* rhombohedral CdMg$_{2}$S$_{2}$Se [R3m]: r²SCAN-L V/N 24 Å^3/atom
* monoclinic InAlS$_{2}$ [C2/m]: PET-OMAD-S (machine-learned potential) (remark: doubtful: it includes the strain energy of another functional's geometry) energy difference ΔE with respect to the I4/mcm phase 51.04 meV per atom
* monoclinic Rb$_{2}$AsSnH [P2$_{1}$/m]: DFT-PBEsol compression modulus 19 GPa
* tetragonal Gd$_{4}$BiSbC$_{4}$ [P4/mmm]: DFT-r2SCAN E$_{form}$ 0.2 eV/atom
* cubic AsTe [Fm$\bar{3}$m], [001] axis strained by +1%, remaining dimensions unchanged: DFT (LDA) calculated energy gap 0.0 eV
* trigonal CsKGe$_{2}$P$_{2}$ [P3m1]: DFT-r2SCAN V/N 27 Å^3/atom
* zinc-blende HgSe, constrained to the CdSe lattice: DFT (LDA) (remark: without LO-TO splitting) highest Γ-point phonon frequency 144 1/cm; vs experiment: unstrained HgSe (F-43m): highest zone-centre phonon 133 cm⁻¹ (90 K, Raman scattering)
* orthorhombic GeSn$_{3}$ [Pmmn]: MACE-MPA-0 (machine-learned potential) V/N 32 Å^3/atom
* triclinic C$_{16}$H$_{11}$ClO [P1]: r²SCAN+rVV10 (remark: doubtful) electron effective mass 5.77 m0
* triclinic Ag$_{3}$AuO$_{6}$ [P1]: DFT-PBEsol unit-cell parameter a 3.745 Å, b-axis lattice constant 5.519 Å, length of lattice vector c 6.673 Å, volumetric mass density 8.152 g/cm³, nearest-neighbor distance averaged over all atoms 1.974 Å
* La6BiSbO6 [Cm]: DFT-PBEsol E$_{form}$ -2.9 eV/atom
* Nb6Cr5Ni [Immm], on the lattice of Nb6Mo5Ni: DFT-r2SCAN Debye temperature from elastic constants 304.6 K
* tetragonal MnCo$_{4}$Al$_{5}$ [P4/mmm], under uniaxial strain of +0.75% in the [100] direction: DFT-PBEsol magnetic moment per atom 0.2 Bohr magnetons per atom
* monoclinic Na$_{2}$ScBiSe$_{2}$S$_{2}$ [P2/m], +1% (001) biaxial strain: DFT-PBEsol V/N 23 Å^3/atom
* monoclinic SrGe$_{2}$I$_{6}$ [C2/m], -1% (001) biaxial strain: r²SCAN+rVV10 electron effective mass 0.46 m0
* CO2 [P42/mnm]: r²SCAN+D3(BJ) calculated min. direct gap 7.690 eV